When Mo4Mn5CrFe2 in C2/m is calculated with PBEsol, the compression modulus is 305 GPa.
When V6RhGa in Pm-3 is calculated with r2SCAN, the ΔHf is -0.3 eV/atom.
When C7H5IO2 in P2_1 (at p = 4.5 GPa) is calculated with HSE06+D3(BJ), the lowest ω_opt(Γ) (< 0 if imaginary) is 42.90 cm-1.
When LaPdAl in P-6m2 is calculated with PBEsol+DMFT, the calculated Eg is 0.0 eV.
We ran r2SCAN on Ni3S in C2/m (+5.4% shear strain between [010] and [100]) and found that its mean distance to the closest neighbouring atom is 2.185 angstrom, its shortest S–X distance (X in the first shell) is 2.159 angstrom and its maximum first-shell bond length around sulfur is 2.564 angstrom.
When La5As4Bi in I4/mmm is calculated with r2SCAN, the atomic volume is 31 Å³ per atom.
We ran r2SCAN on Mg2SiO4 in P-3m1 ((0001)-plane biaxial strain: -1.6%) and found that its CBM effective mass is 0.42 mₑ.
We ran HSE06 on ZnInPTe in R3m and found that its calculated minimum direct band gap is 1.287 eV.
We ran r2SCAN+D4 on SiBr4 in I-43m and found that its atomic volume is 39 Å³ per atom. As measured, SiBr4 (P21/c) has a volume of 33.91 Å³/atom (147 K, diffraction).
When YAg2Pb2 in I4/mmm is calculated with BLYP (remark: doubtful: it relaxed to a cell whose proportions differ from the given one's by over 8%), the near-Fermi-level density of states (DOS, window half-width ≈ 0.2 eV) is 0.589 states/eV per atom.
When TlYbF3 in Pm-3m is calculated with PBEsol (remark: 4f levels left out), the median of the optical transition energies is 7.690 eV.
We ran vdW-DF-C09 on CF4 in C2/c and found that its lowest ω_opt(Γ) (< 0 if imaginary) is 45.04 cm-1.
We ran HSEsol on CuAgGeS3 in Cm ((001)-plane biaxial strain: -0.75%) and found that its calculated Eg is 0.6 eV.
When Mg2PdH4 in I4/mmm is calculated with HSE06, the calculated Eg is 0.0 eV.
When ordered BaHf0.5Zr0.5Sb2 in P2/m is calculated with PET-MAD-S 1.6 (machine-learned potential) (remark: without LO-TO splitting), the maximum zone-center phonon frequency (no LO-TO splitting) is 167 cm-1.
When VCrPt6 in P-6m2 is calculated with r2SCAN, the G_VRH is 77.52 GPa, the Hill Young's modulus EH is 210.6 GPa, the elastic stiffness coefficient c11 is 392.2 GPa, the elastic stiffness coefficient c12 is 185.9 GPa, the elastic stiffness coefficient c13 is 182.6 GPa and the elastic stiffness coefficient c33 is 349.8 GPa.
When C6Al2Cl10N2S4 in P-1 is calculated with r2SCAN+rVV10 (remark: doubtful), the reciprocal of the direction-averaged inverse hole effective mass is 2.900 mₑ.
We ran PBEsol on Cd2Sn3O8 in C2/m (remark: doubtful) and found that its direction-averaged optical dielectric constant is 4.440 and its directionally averaged long-wavelength refractive index is 2.107.
We ran optB88-vdW on ordered AlP0.2Sb0.8 in I-4 and found that its calculated minimum direct band gap is 1.670 eV.
When MoSn3S2Se6 in P3m1 is calculated with PBEsol+DMFT, the calculated Eg is 0.0 eV.
When PdIn in C2/m is calculated with SCAN+rVV10, the ΔHf is -0.6 eV/atom. When PdIn (Pm-3m) is measured, the formation enthalpy is -122.8 kJ/mol (powder, 320 K, liquid-tin solution calorimetry).
When HfZn3Ga3 in R-3m ((0001)-plane biaxial strain: -0.5%) is calculated with HSE06, the atomic volume is 18 Å³ per atom.
We ran MS-PBEl on NbS in I41md and found that its near-Fermi-level density of states (DOS, window half-width ≈ 0.2 eV) is 0.540 states/eV per atom, its mean Fermi speed is 4.779 10⁵ m/s and its total energy with respect to the NiAs structure type is 4.69 meV atom⁻¹.
When ordered Ta0.25Nb0.75As0.25P0.75 in Cm ((001)-plane biaxial strain: -4.5%) is calculated with PET-MAD-S 1.6 (machine-learned potential), the ΔE vs. the undeformed cell is 65.75 meV atom⁻¹ and the direction-averaged in-plane stress σip (positive for tension) is -15.46 GPa.